optB86b-vdW run on orthorhombic NiIrMnV [#47] (remark: doubtful) finished: net magnetic moment = 0.4 μB/atom
QSGW run on cubic BaZrO3 [Pm-3m], +1% uniaxial strain along [001] finished: calculated band gap = 5.6 eV; vs experiment: unstrained BaZrO3 (cubic perovskite, Pm-3m): band gap 5.3 eV
r2SCAN+rVV10 run on Ta3S2 [I4/mmm] finished: density of states within about 0.2 eV of the Fermi level = 0.419 states/eV per atom
GGA-PBEsol run on rhombohedral Zn2KBO3Cl2 [#155], +0.75% (0001) biaxial strain finished: lowest optical phonon at the zone centre (negative if imaginary) = 45.28 cm⁻¹
PET-MAD-S 1.6 (machine-learned potential) run on Na2SrBiF [P4/mmm] finished: elastic constant C44 = 22.38 GPa, Poisson's ratio (Hill average) = 0.202, longitudinal speed of sound in a polycrystal = 3.891 km/s, transverse speed of sound in a polycrystal = 2.379 km/s, elastic Debye temperature = 271.2 K
MS-PBEl run on MnFeGa2 [P4/mmm] finished: net magnetic moment = 1.1 μB/atom
DFT-LDA run on monoclinic ZrHf2S2Te2Se2 [#12] (remark: doubtful: it includes the strain energy of another functional's geometry) finished: formation energy = -1.3 eV/atom
PET-OMat-S (machine-learned potential) run on tetragonal Sn2PtSrSi [#107], at the lattice parameters of BaPtSn2Si finished: lowest optical phonon at the zone centre (negative if imaginary) = 67.52 cm⁻¹
HSE06+D3(BJ) run on 3R-MoSe2 finished: calculated band gap = 1.4 eV; vs experiment: MoSe2 (3-layer polytype, R3m): optical gap 1.4 eV (nanostructure, 2 layers, 4 K, photoluminescence)
r2SCAN+D3(BJ) run on trigonal Pt2TiS2Se4 [#156], at the lattice parameters of HfPt2S2Se4 finished: mean distance to the nearest neighbour = 2.488 Å, mean distance from the Ti site to its 6 nearest neighbours = 2.533 Å
r2SCAN+D3(BJ)-ATM+SOC run on rock-salt HfN, -1% (111) biaxial strain finished: volume = 11 Å³/atom; vs experiment: unstrained HfN (Fm-3m): volume 11.53 Å³/atom (diffraction)
r²SCAN run on In3GaN4 [I-42m] (remark: without LO-TO splitting) finished: highest zone-center phonon frequency = 620 cm-1
PET-MAD-S 1.6 (machine-learned potential) run on tetragonal Al4CuRu [#124] (remark: doubtful) finished: formation energy = -0.3 eV/atom
GGA-PBEsol run on triclinic TlHSiF6 [#1] (remark: without LO-TO splitting) finished: highest zone-center phonon frequency = 2989 cm-1
PET-OMat-S (machine-learned potential) run on tetragonal PbCdAg2Te4 [#121] finished: bulk modulus = 35 GPa
HSE run on monoclinic SnAgCuY2 [#6] finished: density of states within about 0.4 eV of the Fermi level = 0.551 states/eV per atom